Computed values

Calculations on a niobium substitutional on silicon (6-fold site) in spinel silicon nitride (dopant: Nb, 4.17%) with r2SCAN yield a computed widest gap near the Fermi level of 1.799 eV and a computed gap between filled and empty levels of 1.076 eV. When undoped Si3N4 (Fd-3m) is measured, the band gap is 5.05 eV. Calculations on neutral antisite scandium on the aluminum sublattice in AlInN6Sc4 (Pmm2) (simulation box of 48 atoms) with HSE06 yield a computed widest gap near the Fermi level of 1.649 eV and a computed gap between filled and empty levels of 1.649 eV. Calculations on a cadmium substitutional on palladium in Cu2Hf2Pd (P4/mbm) (substitution level 1/6) with r2SCAN yield a substitution energy of 0.9 eV. With PET-MAD-S 1.6 (machine-learned potential), we obtain for neutral helium in an interstitial position in Pt4Si3Sr2 (C2) (36-atom host supercell, chemical potentials taken from the elemental phases) (remark: doubtful: the cell, or its vacuum, may be too small for this result) a defect formation energy of 1.4 eV. Calculations on a germanium substitutional on arsenic (site 4 of 6) in Al4As6BIn (P3m1) (substitution level 1/24) with HSE06 (remark: doubtful: it includes the strain energy of another functional's geometry) yield a substitution energy of 1.7 eV. Calculations on Ga substituting for Si (8-fold site) in BaPd6Si4 (P-6m2) (1 in 12) with BEEF-vdW yield a density of states within about 0.4 eV of the Fermi level of 0.413 states/eV per atom. With HSE06, we obtain for the (110) facet of LiORb (Pnma) (film thickness 9.2 Å) an ionization energy of 2.8 eV. With B3LYP, we obtain for BaLi2MnO8V2 (P-3) a computed widest gap near the Fermi level of 3.526 eV, a computed gap between filled and empty levels of 3.526 eV and a largest spin moment on one atom of 4.344 μB. Calculations on Ti6MnIn2 (P-62m) with r2SCAN yield a lattice constant a of 7.674 Å and a lattice constant c of 3.128 Å. Calculations on AgFe2Pd6 (C2/m) with HSE06 (remark: doubtful: it includes the strain energy of another functional's geometry) yield an energy of formation of -0.3 eV/atom. Calculations on a germanium substitutional on indium (site 2 of 2) in ordered In0.75Al0.25As0.5Sb0.5 (Amm2) (substitution level 1/12) with PBEsol yield a computed gap between filled and empty levels of 0.000 eV. With r2SCAN+SOC, we obtain for a gold substitutional on silver (next to 2 Ag, 6 Al, 2 Mo and 2 Nb) in Ag2Al4MoNb (Pmm2) (substitution level 1/8) a density of states within about 0.4 eV of the Fermi level of 0.620 states/eV per atom. Calculations on a molybdenum substitutional on aluminum in nickel aluminate (NiAl2O4) (I41/amd) (substitution level 1/8) with r2SCAN (remark: doubtful: the reference from which the result counts may be unsound) yield a substitution energy of 2.7 eV. With HSE06, we obtain for AgZn (Fd-3m) a computed band gap of 0.0 eV. When AgZn (phase not stated) is measured, the band gap is 0 eV (metallic, no gap). With HSE06, we obtain for the (11-20) facet of MgN2Ti (R-3m) (film thickness 4.5 Å) a computed band gap of 1.1 eV. With PET-OMAD-S (machine-learned potential), we obtain for ordered Mg0.25Zn0.75Se0.75Te0.25 (P3m1) an energy of formation of -0.7 eV/atom. With HSE06, we obtain for a bismuth substitutional on tin in Ag4Se5Sn2 (C2/m) (substitution level 1/6) a density of states within about 0.4 eV of the Fermi level of 0.363 states/eV per atom. Calculations on ordered TaPtSi0.5Ge0.5 (Pmn21) with r2SCAN yield a mean distance from Ge to its 9 nearest neighbours of 2.641 Å. Calculations on BaNi2Ge (P63/mmc) with BEEF-vdW (remark: doubtful: it includes the strain energy of another functional's geometry) yield an energy of formation of -0.4 eV/atom. With HSE06, we obtain for a neutral vacant calcium site (2-fold site) in Ca4Ir (Pm-3m) (simulation box of 40 atoms) a density of states within about 0.4 eV of the Fermi level of 0.506 states/eV per atom. With PBEsol, we obtain for Na3AgAl2B2S8 (C2) an onset of strong absorption (10 per μm) of 3.281 eV, a reflectance at 589 nm of 19.43 %, a refractive index at 589 nm of 2.577, an extinction coefficient at 589 nm of 0.000, a refractive index at 193 nm of 2.311 and an extinction coefficient at 193 nm of 1.970. Calculations on ordered Sn0.75Ge0.25P (C2/m) with r2SCAN+D3(BJ) yield a volume of 25 Å³/atom. Calculations on O7Si2VZr (C2) with RS-DDH yield a computed widest gap near the Fermi level of 3.325 eV, a computed gap between filled and empty levels of 3.325 eV and a largest spin moment on one atom of 2.660 μB. With r2SCAN, we obtain for an arsenic substitutional on germanium in GePtSn (F-43m) (substitution level 1/8) a lattice constant a of 6.276 Å, a mean distance from the doped site to its 4 nearest neighbours of 2.760 Å and a change in volume per atom of 0.541 %. Calculations on the (101) surface of NbPt3Al2 (P4/mmm) (10.9 Å film) with PBEsol yield a computed band gap of 0.0 eV. With r2SCAN, we obtain for a tellurium substitutional on bromine (next to 2 K, 3 Rb and 1 Tl) in Br4KRb2Tl (P2/m) (substitution level 1/16) a net spin moment of the cell of 1 μB and a largest spin moment on one atom of 0.458 μB. Calculations on TiW2 (I4/mmm) with r2SCAN+SOC yield a density of states within about 0.2 eV of the Fermi level of 0.895 states/eV per atom and a mean Fermi velocity of 4.395 10⁵ m/s. Calculations on a neutral Pt vacancy in SrPtZn (P4/nmm) (24-atom cell) with r2SCAN yield a density of states within about 0.4 eV of the Fermi level of 0.419 states/eV per atom. With PBEsol, we obtain for Al9As2GeIn2Sb10 (Cm) (far configuration) an interaction energy of the pair (negative for attraction) of 0.150 eV. Calculations on a (100) film of LaTaGe (about 8 Å thick (on the ordered crystal's own axes)) with PBEsol yield a work function of 3.4 eV. With LDA, we obtain for BaCu2Se2 (P-3m1) a computed smallest direct gap of 0.334 eV. Measurements on BaCu2Se2 (Pnma) find a band gap of 1.8 eV (powder, 295 K, diffuse reflectance). Calculations on a chlorine substitutional on selenium (site 3 of 7) in Mo3Se7TeTi (P1) (substitution level 1/14) with r2SCAN+D3(BJ) yield a lattice constant a of 3.354 Å, a lattice constant b of 5.848 Å, a lattice constant c of 13.30 Å, a mean distance from the doped site to its 3 nearest neighbours of 2.484 Å and a change in volume per atom of -1.728 %.